First-principles data

* tungsten carbide, film with its surfaces parallel to the (11-20) planes, ~9 Å thick: GGA-PBE DOS within ~0.2 eV of EF 0.496 states/eV per atom
* Mg₃ZnO₄ [No. 65], silver substituting for zinc (Ag_Zn), substitution level 1/4: MACE-MPA-0 (machine-learned potential) substitutional energy 3.19 eV
* Al2AsP [P21/m]: GGA-PBE B0 67 GPa
* (110)-oriented calcium hexaboride surface [No. 221], 5.9 Å thick film: PET-OMat-S+D3(BJ) (machine-learned potential) surface energy γ 3.11 J m⁻²
* (100)-oriented Ge₂Si₅C surface [No. 82], 10.5 Å thick film: GGA-PBEsol E_vac − E_CBM 4.45 eV
* ZrTiO4 [P2/c], (001) surface, 5.2 Å film: vdW-DF-C09 (remark: doubtful: it includes the strain energy of another functional's geometry) surface energy γ 1.34 J m⁻²
* (11-20)-oriented CuPt-ordered AlGaAs₂ surface, 8.0 Å thick film: r²SCAN E_vac − E_CBM 4.11 eV
* InGa2Sb3 [I-4m2], (100) surface, 8.9 Å film: HSE ionization potential 4.87 eV
* BiSb₃Se₂Te₄ [No. 8], ultrathin sheet, 1L: GLLB-SC calculated min. direct gap 1.524 eV
* rock-salt LaS [Fm-3m], (001) surface, 5.8 Å film: PBEsol+D3(BJ) surface energy γ 1.06 J m⁻²
* B1 holmium nitride: GGA-PBE calculated band-gap energy 0.00 eV [experiment: HoN (Fm-3m): smallest direct gap 1.48 eV (film, optical spectroscopy)]
* NaSn₂As₂ [No. 166]: GGA-PBE lattice parameter a 4.060 Å, cell parameter along the c axis 28.05 Å [experiment: a = 4.004, c = 27.594 Å (trigonal layered, SnAs bilayers, hexagonal setting, powder XRD)]
* (11-20)-oriented iron palladium surface [No. 166], 8.1 Å thick film: DFT-LDA (remark: doubtful: it includes the strain energy of another functional's geometry) surface energy γ 2.35 J m⁻²
* VS [Pnma]: GGA-PBEsol DOS within ~0.2 eV of EF 0.939 states/eV per atom
* CoPtNi [No. 156]: PET-OMat-S (machine-learned potential) B0 208 GPa
* B₆N₃As₂P [No. 8]: GGA-PBEsol P–neighbour distance averaged over the 4 closest atoms 1.891 Å, As–neighbour distance averaged over the 4 closest atoms 2.001 Å
* (11-20)-oriented AgCuI₂ surface [No. 156], 6.5 Å thick film: GGA-PBEsol ionization potential 5.35 eV
* BiBr3, sheet: PBE+D3 ionization potential 7.24 eV
* Sc₂TiSiO₇ [No. 8], neutral vacancy on the scandium sublattice (V_Sc), supercell size: 33 atoms: PBE0 calculated maximum bandgap in the neighbourhood of the Fermi energy 3.083 eV, calculated HOMO-LUMO energy gap ΔEHL 1.917 eV, total magnetization of the cell 3 μB, largest atomic spin magnetic moment 0.515 μB
* SbVC₂ [No. 160], ultrathin sheet, 1L: PBE+D3(BJ) (remark: doubtful) ionization potential 5.87 eV
* (11-20)-oriented SnGe₃ surface [No. 160], H-capped slab of thickness 12.7 Å: GGA-PBE slab thickness between the outermost non-H nuclei 10.79 Å, d_min (non-H atoms only) 2.478 Å
* (100)-oriented In₅P₃Sb₂ surface [No. 119], 6.5 Å thick film: GGA-PBEsol (remark: doubtful: the gap is so narrow that the bands may be crossed or inverted) calculated min. direct gap 0.568 eV
* (11-20)-oriented Ga₅PAs₄ surface [No. 160], 4.0 Å thick film: LAK ionization potential 5.50 eV
* low quartz (silica): rSCAN (remark: doubtful: it includes the strain energy of another functional's geometry) formation energy -3.07 eV per atom [experiment: formation enthalpy -910.94 kJ/mol (alpha, 298 K)]